- VOF2 (P1, no. 1), Sc substituting for vanadium (site 4 of 4), site fraction 1/12: HSE06 hybrid DFT (remark: doubtful: the cell isn't fully relaxed) theoretical maximum gap around the Fermi energy 2.862 eV, theoretical E_LUMO − E_HOMO 2.862 eV, total spin moment ms of the cell 10 Bohr magnetons, maximum spin magnetic moment on a single atom 1.559 Bohr magnetons
- rubidium cadmium germanide Rb2CdGe (Cmcm, no. 63), Bi substituting for Ge, site fraction 1/8: r2SCAN meta-GGA theoretical maximum gap around the Fermi energy 0.273 eV, theoretical E_LUMO − E_HOMO 0.000 eV
- Ca4PAsBr2 (P2/m, no. 10), Se substituting for Br (site 2 of 2), site fraction 1/8: DD-RSH-CAM (remark: doubtful: a hybrid seldom loses a moment, so this one has probably kept a false state from its start) theoretical maximum gap around the Fermi energy 1.991 eV, theoretical E_LUMO − E_HOMO 0.000 eV, total spin moment ms of the cell 0.000 Bohr magnetons, maximum spin magnetic moment on a single atom 0.000 Bohr magnetons
- TiBr2I (Amm2, no. 38), neutral Br monovacancy (site 2 of 3), 32 atoms per supercell: HSE06+D3(BJ) theoretical maximum gap around the Fermi energy 1.479 eV, theoretical E_LUMO − E_HOMO 0.000 eV
- La2Sn2O7 (Fd-3m), Br substituting for O (next to 4 La), 1 in 28: DFT-LDA theoretical maximum gap around the Fermi energy 2.141 eV, theoretical E_LUMO − E_HOMO 0.000 eV [expt.: undoped La2Sn2O7 (cubic, Fd-3m): optical gap 3.93 eV (hydrothermal powder, 13 nm crystallites, from absorption edge, UV-vis diffuse reflectance)]
- Y3SbO7 (Cmcm, no. 63), Bi substituting for Sb, site fraction 1/4: BLYP theoretical maximum gap around the Fermi energy 2.193 eV, theoretical E_LUMO − E_HOMO 2.193 eV
- rubidium iron iodide Rb2FeI4 (P2_1, no. 4), Br substituting for I (site 1 of 4), site fraction 1/16: HSE06 hybrid DFT (remark: doubtful) theoretical maximum gap around the Fermi energy 3.334 eV
- TlSbP2S6 (P2_1, no. 4), Se substituting for S (site 4 of 6), site fraction 1/24: HSE06 hybrid DFT theoretical maximum gap around the Fermi energy 2.761 eV, theoretical E_LUMO − E_HOMO 2.761 eV [expt.: undoped TlSbP2S6 (P21): band gap 2.34 eV (powder, diffuse reflectance)]
- ordered Cd0.5Zn0.5Se0.75Te0.25 (Pm, no. 6), Tl substituting for Cd (next to 4 Se), Tl doping level: 12.5%: vdW-DF2 theoretical maximum gap around the Fermi energy 0.300 eV, theoretical E_LUMO − E_HOMO 0.000 eV
- Al32P20SiAs11 (Cm): DFT-LDA theoretical maximum gap around the Fermi energy 1.524 eV, theoretical E_LUMO − E_HOMO 0.000 eV
- ordered HfS0.5Se1.5 (P2/m, no. 10), P substituting for S, site fraction 1/4: r2SCAN+D3(BJ) theoretical maximum gap around the Fermi energy 0.634 eV, theoretical E_LUMO − E_HOMO 0.000 eV [expt.: undoped HfS0.5Se1.5 (alloy, P-3m1): band gap 1.35 eV (300 K, optical absorption edge)]
- FePS (P2_1/c, no. 14), Ru substituting for Fe, site fraction 1/12: r2SCAN meta-GGA theoretical maximum gap around the Fermi energy 0.643 eV, theoretical E_LUMO − E_HOMO 0.643 eV [expt.: undoped FePS (arsenopyrite type, P21/c): band gap 0.25 eV (ceramic, thermal gap, from resistivity above 500 K, resistivity vs temperature)]
- tetragonal SiS2 (I-42d), Ni substituting for Si, 1 in 8: SCAN theoretical maximum gap around the Fermi energy 2.329 eV, theoretical E_LUMO − E_HOMO 0.533 eV
- gallium antimonide GaSb (R-3m, no. 166): r2SCAN+D3(BJ)-ATM theoretical maximum gap around the Fermi energy 0.277 eV, theoretical E_LUMO − E_HOMO 0.277 eV [expt.: GaSb (sphalerite, F-43m): band gap 0.72 eV]
- alpha-TeO2, P substituting for O, P doping level: 3.12%: HSE06 hybrid DFT (remark: doubtful) theoretical maximum gap around the Fermi energy 1.561 eV [expt.: undoped TeO2 (P41212): optical gap 3.5 eV]
- ordered Mg0.5Hg0.5Se (P2_1/m, no. 11), Li substituting for Hg, Li doping level: 25%: r2SCAN meta-GGA theoretical maximum gap around the Fermi energy 0.758 eV, theoretical E_LUMO − E_HOMO 0.000 eV